Computed values

Compound & Symmetry & System & Theory & Remark & Result & measured \\
\hline
uncovered Cu(111) substrate & - & one impact of a neutral 50 eV Ar atom, incident along the normal, aimed at a point 0.1 Å from the middle of the widest gap between the top atoms, on a line that passes 1.36 Å from Cu at the top and 1.47 Å from Cu at the top, slab at 0 K, at the moment of the greatest force on the projectile & r2SCAN & not checked against measurements; one trajectory, not a mean & system potential energy measured from that of the unperturbed target and the free projectile 18.22 eV & - \\
tetragonal BaTiO₃ with a 180° domain wall parallel to (100) & - & biaxially strained by -3% in the plane perpendicular to the polarization & r2SCAN+rVV10 & this method missed its lab check & δDW (2ξ of tanh profile) 2.2 angstrom & - \\
amorphous Al₂O₃ with 7.2 OH per 100 Å² of surface & - & reaction O-H* + HfCl4 → O-HfCl3* + HCl at a full inhibitor layer of (dimethylamino)trimethylsilane (bound by SiMe3(NMe2) + H* → SiC3H9* + C2H7N; 2.7 per nm²), supercell area 1.11 nm², p_gas = 10 Pa & transition-state theory on rev-vdW-DF2//r2SCAN+rVV10 & not checked against measurements; one patch of a glass that a learned potential made; the slab has a lower form; with estimated vibrations & Arrhenius activation energy referenced to the adsorbed state at 250 °C 0.67 eV; common logarithm of the forward reaction rate coefficient (per second, from the adsorbed state) at 250 °C 6.7; log10(k_−1/s⁻¹) for the reverse step at 250 °C 10.3; log10 of the reactive sticking probability at 250 °C -7.1 & - \\
scandium silicide Sc₅Si₃ & P6₃/mcm & - & rev-vdW-DF2 & - & heat of formation -0.79 eV per atom & formation enthalpy = -719.1 kJ/mol (solute-solvent drop calorimetry at 1473 K) \\
pair of neutral Sr atoms in vacuum & - & head-on approach along the lowest potential curve found, at the stated c.m. energy & scalar-relativistic Hartree-Fock & not checked against measurements & r_min(E = 1000 eV) 0.638 angstrom; r_min(E = 3000 eV) 0.4559 angstrom & - \\
bare (0001) face of ruthenium & - & tetrakis(tert-butoxo)hafnium adsorbed, simulation cell cross-section 1.57 nm² & r2SCAN+rVV10 & - & change in the cell's dipole moment on adsorption (positive if its positive end points outward) 1.19 e Å; ΔΦ -1.39 eV; ZPE correction to the adsorption energy -0.07 eV; adsorption entropy from harmonic vibrational frequencies at 250 °C and 1 bar -284 J/(mol K) & - \\
gas-phase protolysis Si(CH3)3(N(CH3)2) + HI → SiI(CH3)3 + HN(CH3)2 & - & - & PBE0-D3(BJ)//ωB97X-D3(BJ) & the same calculation in ωB97M-V missed its lab check on activation energies & ΔHTS (298 K, singlet, step 2 of 2, vs. separated reactants) 0.0 kJ/mol & - \\
H-terminated Si₀.₅Ge₀.₅(100)-(2×1) (one H per dimer atom) & - & C atom (in C4F6; bonded to 2 F and C, and to Si of the surface) of reacted hexafluorobutadiene (inserted into a surface Ge-Si bond), coverage 0.82 × 10¹⁴ cm⁻² & HSE06 ΔSCF on r2SCAN+rVV10 geometries & not checked against measurements; one random arrangement of the alloy; other products may be lower & C 1s BE shift (reference: C attached to C and 2 F in C₄F₆ vapor) -2.46 eV & - \\
N-for-O substitution in the TaN(001)/a-Al₂O₃/TaN(001) stack (excess O: 4.8 nm⁻²) & - & in a-Al₂O₃, 8.8 Å from the outermost atomic plane of the electrode at interface 1, coordinated by 3 Al, 8.0×10¹³ cm⁻² & LAK & one site in one model; a lone defect's would differ; not checked against measurements & defect formation energy at the electrode Fermi level, referenced to N₂ and O₂ molecules 4.36 eV & - \\
HfO₂/SiO₂ on a (110)-oriented silicon substrate & - & Hf atom (bonded to 5 O at 1.94 to 2.12 Å; 0.5 Å into the amorphous SiO2 from the SiO2/HfO2 interface nearest the channel's lower face) in a stack & r2SCAN ΔSCF on HSE06 geometries & atoms' shifts narrowly missed their lab check; one small model of the interface; a final state kept from drawing electrons into an empty level; the frozen core made Hf's shifts 21% too large in test molecules; includes this model's interface dipole & Hf 4f BE shift (reference: mean peak position inside the amorphous HfO₂ film) -0.08 eV & - \\
gaseous Ir(MeCp) & - & name: (methylcyclopentadienyl)iridium & binary-encounter-Bethe (BEB) theory on Hartree-Fock orbitals with an ωB97M-V threshold & not checked against measurements; Hartree-Fock's electronic state may differ from DFT's & total ionization cross section at an incident electron energy of 8 eV 0.466 Å²; total ionization cross section at an incident electron energy of 10 eV 1.28 Å²; total ionization cross section at an incident electron energy of 12 eV 2.60 Å²; total ionization cross section at an incident electron energy of 15 eV 4.74 Å²; total ionization cross section at an incident electron energy of 20 eV 8.79 Å²; total ionization cross section at an incident electron energy of 30 eV 14.6 Å² & - \\
wurtzite AlN with 8.33% Mg and 8.33% Si on the cation sublattice & - & (0001) film, equibiaxial strain +3%, one SQS realization, cell contents Al₄₀Mg₄Si₄N₄₈ & LDA & not checked against measurements & piezoelectrically stiffened longitudinal sound velocity along the c axis 9.96 km s⁻¹ & - \\
Heusler LiAg₂In & - & - & RPBE & not checked against measurements & combined area of the spin-up and spin-down Fermi surfaces 30.3 Å⁻²; average Fermi velocity 12.4 ×10⁵ m/s; N(EF) 0.300 states/(eV atom) & - \\
monoclinic (P21/c) Hf0.5Zr0.5O2 with Sn on 18.8% of the cation sites & - & stress-free, one quasi-random Hf13Zr13Sn6O64 cell & r2SCAN+rVV10 & - & average AIM (Bader) charge of Sn 2.60 e; average AIM (Bader) charge of Hf 2.73 e; average AIM (Bader) charge of Zr 2.69 e; average AIM (Bader) charge of O -1.34 e & - \\
hexagonal GaN & - & Ge dopant on a Ga site complexed with the Ga vacancy (Ge_Ga–V_Ga), charge -2, atom: N with 3 Ga at 1.84 to 1.85 Å, 2.1 Å from the defect & r2SCAN & - & net Bader charge on N in the ground state -1.58 e; change in N Bader charge relative to the perfect crystal 0.03 e & - \\
hydrogenated amorphous silicon carbonitride (SiCN:H) with 39% H (modelled as Si36N22C28H54) & - & reaction Si-H + H2 → Si-H + H2 of one molecule with one Si-H bond, mean over 3 typical bonds & r2SCAN+rVV10 & this method missed its lab check on reaction energies; the glass is a bond-switching model; an exchange, so it measures only a rearrangement of the glass & ΔEr (free gas + empty glass → reacted glass + free gaseous byproduct, < 0 if favorable) 0.00 eV & - \\
4H-SiC & - & P dopant on a Si site complexed with the C vacancy (P_Si–V_C), 4H polytype, charge 0, spin 1/2, on the quasi-cubic site of C and the quasi-cubic site of Si, about Cs symmetry, nucleus: C with 1 P at 1.86 Å and 3 Si at 1.89 to 1.91 Å, 4.78 Å from the atom with the most spin & r2SCAN on HSE06 geometries & in a test radical the isotropic part was over 25% off the all-electron value & ¹³C Fermi contact term a 11.8 MHz; b(¹³C) (where A∥ = a + 2b) 2.00 MHz & - \\
amorphous SiO₂ with 4.1 OH per 100 Å² of surface & - & reaction phenol → OPh* + H* (by O-H scission, opening one of the surface's Si-O bonds), simulation cell cross-section 1.45 nm² & r2SCAN+rVV10 & one patch of a glass that a learned potential made; the slab has a lower form & dTS(H–O) of the bond formed in the reaction 1.19 angstrom; dTS(O–Si) of the bond formed in the reaction 1.83 angstrom; O–H separation at the saddle point for the bond that breaks 1.20 angstrom; O–Si separation at the saddle point for the bond that breaks 1.87 angstrom; lower limit on the imaginary-mode wavenumber at the TS 934 1/cm & - \\
amorphous 4:2:3 indium-gallium-zinc oxide & - & O atom (bonded to 1 In and 3 Zn; to 1 In, 1 Ga and 2 Zn without the defect; 3.92 Å from the defect) at an O vacancy holding two H (charge +2; as one H on metal and a hydroxyl; the missing O was bonded to 1 In, 1 Ga and 2 Zn; nearest metals Ga at 1.8 Å, Zn at 2.1 Å, In at 2.5 Å, Zn at 2.9 Å and Zn at 3.5 Å) & LAK on r2SCAN geometries & such values missed their lab check; a learned potential made the glass; the sign means little, as η is near 1 & NQCC C_Q for ¹⁷O -1.67 MHz & - \\
amorphous TiO₂ with 4.1 OH per 100 Å² of surface & - & reaction C5H7O2* + H2O → Hacac + OH* at a full inhibitor layer of acetylacetone (enol) (bound by Hacac + OH* → C5H7O2* + H2O; 2.0 per nm²), supercell area 1.46 nm², p_gas = 10 Pa & transition-state theory on r2SCAN+rVV10 & this method missed its lab check on layers' densities and losses; one patch of a glass that a learned potential made & Arrhenius activation energy referenced to the adsorbed state at 250 °C 0.68 eV; log10 of the prefactor of the reaction from the adsorbed state in s⁻¹ at 250 °C 12.1; common logarithm of the forward reaction rate coefficient (per second, from the adsorbed state) at 250 °C 5.5; log10(k_−1/s⁻¹) for the reverse step at 250 °C 11.9; Ea for desorption of the gaseous product (Arrhenius, 250 °C) 0.73 eV; log10(ν_des / s⁻¹) of the gaseous product at 250 °C 18.4 & - \\
a-InGaZnO₄ at a low density of 4.75 g/cm³ & - & O atom (bonded to 1 In, 1 Ga and 1 Zn; to 2 In, 1 Ga and 1 Zn without the defect; 2.92 Å from the defect) at an O vacancy holding one H (charge +1; as H on metal; the missing O was bonded to 3 In; nearest metals In at 1.9 Å, In at 2.1 Å, In at 2.1 Å, Zn at 3.2 Å and Zn at 3.4 Å) & r2SCAN & such values missed their lab check; a learned potential made the glass & NQCC C_Q for ¹⁷O 4.22 MHz; EFG asymmetry parameter η 0.83 & - \\
vacuum-separated HfO₂ (010) slab containing 6 cation layers and constructed from the monoclinic structure (space group P21/c) & - & each face with 1 O exchanged for NH per 26 Å² & r2SCAN+rVV10 & not checked against measurements & mean QTAIM charge of the cations in cation plane 1 from the surface (top and bottom averaged) 2.57 e; mean QTAIM charge of the cations in cation plane 2 from the surface (top and bottom averaged) 2.64 e; mean QTAIM charge of the cations in cation plane 3 from the surface (top and bottom averaged) 2.65 e & - \\
layered hexagonal (held flat) Al0.67Sc0.33N with compensating vacancies on 2.08% of the cation sites and compensating vacancies on 2.08% of the N sites & - & σ = 0, single SQS configuration, Al₃₁Sc₁₆N₄₇ & PBEsol & not checked against measurements & energy above the wurtzite phase 22.2 meV per formula unit & - \\
aqueous [TeO(OH)₅]⁻ ion & - & singlet state, octahedral geometry & ωB97M-V/SMD//B3LYP-D4 with no outer waters & - & Te–oxo Wiberg bond index 0.93; smallest WBI between Te and coordinated OH⁻ 0.54; highest Wiberg bond index (WBI) between Te and a hydroxide ligand 0.56 & - \\